At the r2SCAN level, Pb<sub>5</sub>Si<sub>7</sub> [P3m1] shows an atomic volume of 28.2 Å³/atom.

At the PET-OMat-S (machine-learned potential) level, Ti<sub>3</sub>Mo<sub>2</sub>Pt [P4/mmm] (at 6 GPa) shows an atomic volume of 15.3 Å³/atom.

According to r2SCAN, Br4Cs2I2Ti [#139] has an atomic volume of 38.4 Å³/atom.

At the r2SCAN level, W<sub>2</sub>InGaO<sub>8</sub> [Imm2] shows an atomic volume of 11.3 Å³/atom.

At the optB88-vdW level, TiNbVW [F-43m] (+1.5% biaxial strain in the (001) plane) shows an atomic volume of 16.2 Å³/atom.

According to LDA, tetragonal zirconium(IV) oxide has an atomic volume of 10.8 Å³/atom. In the lab, it shows a volume of 11.16 Å³/atom (diffraction).

At the HSE06 level, Ba2Au2Sn [Immm] (-1.5% biaxial strain in the (100) plane) shows an atomic volume of 30.0 Å³/atom.

At the r2SCAN level, KCu<sub>2</sub>BiCl<sub>6</sub> [R-3] shows an atomic volume of 28.9 Å³/atom.

At the PBEsol level, MgZnSe<sub>2</sub> [P3m1] shows an atomic volume of 24.3 Å³/atom.

According to LDA, ZrSnO<sub>4</sub> [Cmmm] (at 2 GPa) has an atomic volume of 12.0 Å³/atom.

At the PBEsol level, Cs<sub>2</sub>AgTaSe<sub>4</sub> [Fddd] (-1% uniaxial strain along [010]) shows an atomic volume of 34.0 Å³/atom.

At the r2SCAN level, LiAgF<sub>2</sub> [R-3m] shows an atomic volume of 11.8 Å³/atom.

At the r2SCAN+D3(BJ)-ATM level, BaSrO<sub>8</sub> [C2] shows an atomic volume of 13.1 Å³/atom.

According to TM, iron diantimonide [I4/mcm] has an atomic volume of 19.1 Å³/atom. Experiment gives FeSb2 (Pnnm) a volume of 20.32 Å³/atom (diffraction).

According to PBEsol, Sc<sub>3</sub>HfZr<sub>2</sub>P<sub>6</sub> [C2/m] has an atomic volume of 17.8 Å³/atom.

At the WC level, MgZnO2 [I41/amd] (-1.5% biaxial strain in the (001) plane) shows an atomic volume of 9.4 Å³/atom.

According to r2SCAN+rVV10, WAuSe<sub>4</sub> [P2/m] has an atomic volume of 22.8 Å³/atom.

According to optB88-vdW, VRh<sub>3</sub> [P6<sub>3</sub>/mmc] has an atomic volume of 13.8 Å³/atom. When VRh3 (Pm-3m) is measured, the volume is 13.55 Å³/atom (diffraction).

At the r2SCAN level, Pd4Ag [R-3m] shows an atomic volume of 15.3 Å³/atom.

At the r2SCAN level, RbKAu<sub>2</sub>SeS [Amm2] (+0.5% biaxial strain in the (001) plane) shows an atomic volume of 30.6 Å³/atom.

According to BEEF-vdW, V<sub>3</sub>S<sub>2</sub> [I4/mmm] (at 1.5 GPa) has an atomic volume of 14.8 Å³/atom.

According to r2SCAN, NaCuC<sub>2</sub> [P4/mmm] (+2% biaxial strain in the (110) plane) has an atomic volume of 17.6 Å³/atom.

At the PBEsol level, Ba3PtAu2P3 [R32] shows an atomic volume of 24.4 Å³/atom.

According to PBEsol, MgSnO3 [P21/m] (-2.4% uniaxial strain along [010]) has an atomic volume of 13.0 Å³/atom.

According to HSE12s, Cu2SnTe3 [Imm2] (-1.6% biaxial strain in the (001) plane) has an atomic volume of 28.8 Å³/atom.

At the r2SCAN level, ScIr2CuB2 [Cmmm] shows an atomic volume of 12.4 Å³/atom.

At the MS-PBEl level, SrCa<sub>2</sub>Ga<sub>4</sub> [Immm] (+3.6% biaxial strain in the (001) plane) shows an atomic volume of 28.3 Å³/atom.

At the HSE06 level, NbMoSi<sub>2</sub> [Imm2] shows an atomic volume of 15.7 Å³/atom.

At the MS-B86bl level, LaRhP [I41md] shows an atomic volume of 20.4 Å³/atom.

At the PBEsol level, Li<sub>2</sub>SrPbSb<sub>2</sub> [P-3m1] shows an atomic volume of 25.8 Å³/atom.

According to SCAN, Pt<sub>2</sub>InZn [Pmmm] has an atomic volume of 15.5 Å³/atom.

According to PET-OMAD-S (machine-learned potential), Mg<sub>3</sub>ZnO<sub>4</sub> [P4/nmm] (-2.25% biaxial strain in the (001) plane) has an atomic volume of 9.2 Å³/atom.